First-principles data

Within r2SCAN, GaTaO₄ [Pnc2, orthorhombic] is found to have a strongest Raman line of 744 cm-1, a strongest Raman line percent of area of 16, a strongest Raman line efficiency of 100 ×10⁻⁹ per cm per sr, a total Raman efficiency of 620 ×10⁻⁹ per cm per sr and a mean electronic permittivity of 4.70. Within r2SCAN, olivine LiMgAsO₄ (at 300 K) is found to have a frequency below which heat is carried in 100 nm grains (50%) of 79 cm-1 and a frequency below which heat is carried in 100 nm grains (90%) of 209 cm-1. CaCuAsO₄ [Imma, orthorhombic] was studied in r2SCAN + SOC, where its undoped conductivity over relaxation time (a, 900 K) equals 0.00013 ×10¹⁸ per Ω m s, its undoped conductivity over relaxation time (b, 900 K) equals 5.1e-05 ×10¹⁸ per Ω m s and its undoped conductivity over relaxation time (c, 900 K) equals 0.00010 ×10¹⁸ per Ω m s. Within r2SCAN, half-Heusler TiNiSb is found to have a vibrational free energy (50 K) of 31 meV/atom, a vibrational free energy (100 K) of 28 meV/atom, a vibrational free energy (200 K) of 10 meV/atom, a vibrational free energy (298 K) of -19 meV/atom, a vibrational free energy (600 K) of -150 meV/atom and a vibrational free energy (1000 K) of -383 meV/atom. CaGeIrO₆ [P3̄1c, trigonal] (at 300 K) was studied in r2SCAN, where its median free path (heat carriers) equals 38 nm, its median speed (heat carriers) equals 2.8 km/s and its median lifetime (heat carriers) equals 14 ps. Within r2SCAN, Ca₅N₂S₂ [C2/m, monoclinic] is found to have a highest polar longitudinal frequency of 498 cm-1. Within r2SCAN, AgPS₂ [R3̄, rhombohedral] (at 300 K) is found to have a lattice thermal conductivity (a) of 0.98 W/(m K), a lattice thermal conductivity (b) of 0.98 W/(m K) and a lattice thermal conductivity (c) of 0.59 W/(m K). WS2 [P-6m2] was studied in HSE06, where its electronic permittivity equals 9.80, its refractive index equals 3.13, its birefringence equals 1.375, its reflectance below the gap equals 0.266 and its electronic polarisability equals 9.97 Å³ per formula unit. Experimentally, WS2 (3R, R3m) has an electronic permittivity of 19 (in the basal plane, 298 K, derived from reflectance at 0.83 um). Experimentally, WS2 (P63/mmc) has a size of the birefringence of 1.31 (roughly, optically negative, for light of 1,550 nm, by spectroscopic ellipsometry, on exfoliated multilayer flakes). Experimentally, WS2 (layered, uniaxial, P63/mmc) has a refractive index of 2.44 (at 1550 nm, along c, spectroscopic ellipsometry). Within r2SCAN+U and PBEsol+U, Bi₁₂MnO₂₀ [C2, monoclinic] is found to have a highest polar longitudinal frequency of 706 cm-1. Conduction-band electrons in ReGaSi [P4/nmm, tetragonal] was studied in r2SCAN + SOC (remark: The undoped crystal's own electrons and holes change the coefficient by 10 μV/K or more up to 10¹⁸ per cm³ at 300 K, up to 10¹⁹ at 600 K and up to 10²⁰ at 900 K, and the second set's often at heavier doping and lower temperature too. Those values hang on the gap, and on giving electrons and holes the same relaxation time. HSE06 gives these bands a gap of 0.63 eV), where its Seebeck coefficient at 900 K (doping 1e+18 per cm³) equals -1 μV/K, its Seebeck coefficient at 900 K (doping 1e+19 per cm³) equals -51 μV/K, its Seebeck coefficient at 900 K (doping 1e+20 per cm³) equals -255 μV/K and its Seebeck coefficient at 900 K (doping 1e+21 per cm³) equals -137 μV/K. Within r2SCAN+U and HSE06, Bi2NiPtO6 [R3] is found to have an electronic permittivity of 6.58, an ionic permittivity of 26.5, a refractive index of 2.57, a birefringence of 0.073, a reflectance below the gap of 0.193 and an electronic polarisability of 19.5 Å³ per formula unit. BeZnSn₂As₄ [I4̄2m, tetragonal] was studied in r2SCAN, where its electron Frohlich coupling equals 0.085, its electron polaron binding equals 2.5 meV, its electron polaron mass equals 0.13 m_e, its hole Frohlich coupling equals 0.117, its hole polaron binding equals 3.4 meV and its hole polaron mass equals 0.29 m_e.